[LDA] wurtzite GaAs (P63mc), (10-10) surface, 7.0 Å film: E_vac − E_CBM = 4.0 eV [measured: GaAs (F-43m): electron affinity 4.07 eV (300 K)]
[PBE] Cu₃In₂AlO₆ (C2/m), neutral In vacancy defect, 36-atom cell, chemical potentials of the pure elements (remark: doubtful: it includes the strain energy of another functional's geometry): formation energy = 4.5 eV
[PBE] (110)-oriented ScHfCu₂ surface (P4/mmm), thickness t = 9.0 Å (remark: doubtful: it includes the strain energy of another functional's geometry): γ_surf = 1.4 J/m2
[PBEsol] (110)-oriented Ru₂CoCu surface (Pmmm), thickness t = 4.2 Å (remark: doubtful): E_vac − E_F = 5.2 eV
[LDA] Ti₃HfCN₃ (P4/mmm), S atom occupying a N lattice site (next to 6 Ti), site fraction 1/12 (remark: doubtful: it includes the strain energy of another functional's geometry): substitution energy = 1.9 eV
[PBEsol] NaReO4 (I41/a), (001) surface, 11.5 Å film: E_vac − E_CBM = 4.6 eV
[revPBE] Mg3ZnO4 (I4/mmm), (100) surface, 10.7 Å film: ionization potential (IP) = 4.6 eV
[PBE] In9AlGa2As12 (Cm): mean separation ⟨d⟩ between aluminum and its 4 closest neighbors = 2.554 Å, mean separation ⟨d⟩ between gallium and its 4 closest neighbors = 2.569 Å
[PBEsol] GaBP2 (P3m1): unit-cell parameter a = 3.487 Å, cell parameter along the c axis = 5.907 Å, density ρ = 3.804 g/cm3, mean NN distance = 2.074 Å, shortest interatomic distance = 1.973 Å
[PBEsol] (112̄0)-oriented ordered Cd₀.₅Zn₀.₅Te surface (R3m), thickness t = 6.6 Å: ionization potential (IP) = 5.2 eV
[PBE] (100)-oriented ordered PdGe₀.₅Si₀.₅ surface (Pmn2₁), thickness t = 5.2 Å: theoretical band gap = 0.0 eV
[r2SCAN] (100)-oriented FeB-type HfSi surface, thickness t = 17.1 Å: γ_surf = 2.6 J/m2
[r²SCAN+D3(BJ)] wurtzite MgTe (P63mc): atomic volume = 33 Å³/atom [measured: volume 32.42 Å³/atom (diffraction)]
[PBEsol] MgZnSe2, (11-20) film, about 8 Å thick ({110} on the underlying cubic axes), with Te for the outermost Se: mean NN distance = 2.454 Å, thickness excluding van der Waals radii = 7.314 Å, substituent–host NN distance in the slab = 2.544 Å
[PBE] (110)-oriented sphalerite ZnTe surface, thickness t = 4.4 Å: E_vac − E_CBM = 3.1 eV [measured: ZnTe (zincblende, F-43m): electron affinity 3.53 eV (300 K)]
[r2SCAN] Ge3Si3N8 (Pm), Ga substituting for Ge (site 2 of 3), 1 in 6 (remark: doubtful: the moment doesn't fit the electron count, so bands are partly filled on this k-mesh): net spin magnetisation per cell = 0.751 μ_B, maximum local spin moment = 0.294 μ_B
[r2SCAN] (010)-oriented Ge₇C surface (Cm), thickness t = 9.5 Å (remark: doubtful: it includes the strain energy of another functional's geometry): γ_surf = 0.9 J/m2
[PBEsol+D3(BJ)] (010)-oriented ordered Cd₀.₇₅Zn₀.₂₅Se surface (Cm), thickness t = 6.3 Å: E_vac − E_CBM = 3.7 eV
[SCAN] B4P3N (P-43m): atomic volume = 10 Å³/atom
[HSE03] Sc₃GaO₆ (R3̄) (remark: doubtful: it includes the strain energy of another functional's geometry): E_mix (ref. Sc₂O₃ and Ga₂O₃, both R3̄) = 21.57 meV per atom
[SCAN] PdTeSe (P3m1): mean density of states in a window of roughly ±0.4 eV centred on E_F = 0.412 states/eV per atom
[LDA] YScInAlO₆ (R3): E_mix (ref. Sc₂InAlO₆ and Y₂InAlO₆, both R3) = 20.06 meV per atom
[PBE] (100)-oriented AgCoGaO₃ surface (Pmn2₁), thickness t = 8.0 Å: mean NN distance = 1.969 Å, film thickness (nucleus to nucleus) = 7.522 Å, shortest interatomic distance = 1.827 Å
[PBE] Hf₃Zr₄C₂N₅ (I4mm), O atom occupying a N lattice site (next to 1 Hf and 5 Zr), 20% O-doped: mean density of states in a window of roughly ±0.4 eV centred on E_F = 0.292 states/eV per atom